GGA-PBEsol run on Ir2Zn2B [P4/mbm] finished: calculated bandgap = 0.00 eV
r²SCAN run on TiHf₂N [Immm] finished: calculated bandgap = 0.00 eV
HSE run on Gd4Cr4SiO20 [C2/m] finished: calculated bandgap = 2.04 eV
r²SCAN run on Ti₂HfC₂Sb₂ [R-3m] finished: calculated bandgap = 0.00 eV
r²SCAN+rVV10 run on W₇MnSe₁₆ [P-6m2] finished: calculated bandgap = 0.00 eV
HSE run on Al₅O₁₀As [P-1] finished: calculated bandgap = 5.23 eV
GGA-PBEsol run on WNiB [Pnma] finished: calculated bandgap = 0.00 eV
HSE run on TlBiSi2O6 [C2/c] finished: calculated bandgap = 4.15 eV
HSE run on AgY₂CsSe₄ [Cmcm] finished: calculated bandgap = 2.02 eV
HSE run on TcPb₁₅O₁₆ [I4mm] finished: calculated bandgap = 1.05 eV
G0W0 with spin-orbit coupling run on ZnAl₂Se₄ (zinc aluminum selenide) [I-4] finished: calculated bandgap = 3.85 eV; vs measured: band gap 3.52 eV (13 K, optical energy gap)
HSE run on La₂B₄O₉ [P-1] finished: calculated bandgap = 6.94 eV
r²SCAN run on AgTmS₂ [I4₁md] (remark: 4f levels left out) finished: calculated bandgap = 1.32 eV
HSEsol run on SnCd₈Hg₄Mg₃S₁₆ [P-4m2] finished: calculated bandgap = 0.61 eV
HSE run on W₂Ga₃Na₃O₁₂ [Ia-3d] finished: calculated bandgap = 4.17 eV
r²SCAN run on BaZnS2 [P3121] finished: calculated bandgap = 3.27 eV
HSE run on ordered Mg₀.₈Zn₀.₂O [I4/m] finished: calculated bandgap = 5.27 eV
HSE run on Mg₃CaSe₄ [P-3m1] finished: calculated bandgap = 3.11 eV
r²SCANh run on ReZn₁₆P₇N₂₄ [P1] finished: calculated bandgap = 1.79 eV
HSE run on ZnBaSbF [P4/nmm] finished: calculated bandgap = 0.11 eV
GW (G0W0 from r²SCAN) run on CdGa₂Se₄ (cadmium gallium selenide) [R3], start: r²SCAN finished: calculated bandgap = 2.81 eV; vs measured: CdGa2Se4 (I-4): band gap 2.43 eV
r²SCAN+rVV10 run on BiK₂RbSe₃ [P2₁3] finished: calculated bandgap = 2.50 eV
HSE run on ordered Ge₀.₈₇₅Si₀.₁₂₅ [P-43m] finished: calculated bandgap = 0.83 eV
r²SCAN run on CoSc₆Te₂ [P-62m] finished: calculated bandgap = 0.00 eV
GGA-PBEsol run on NiCoSi₂ [P2₁] finished: calculated bandgap = 0.00 eV
r²SCAN run on In₃Sc₈Ca₃S₁₆ [R-3m] finished: calculated bandgap = 0.00 eV
HSE run on GdAgMg8Hg22Te32 [P-42m] finished: calculated bandgap = 0.90 eV
HSE run on MgLi₂SiTe₂Se₂ [Pc] finished: calculated bandgap = 2.83 eV
HSE run on CdMgGeTe₄ [I-4] finished: calculated bandgap = 1.51 eV
r²SCAN+U run on AlFeLa₂O₆ [R-3] finished: calculated bandgap = 2.67 eV
GW (G0W0 from r²SCAN) run on La₂O₂Te (lanthanum oxytelluride) [I4/mmm], start: r²SCAN finished: calculated bandgap = 3.33 eV
HSE run on Sn₃Be₂Se₃S₃Cl₄ [P-1] finished: calculated bandgap = 1.67 eV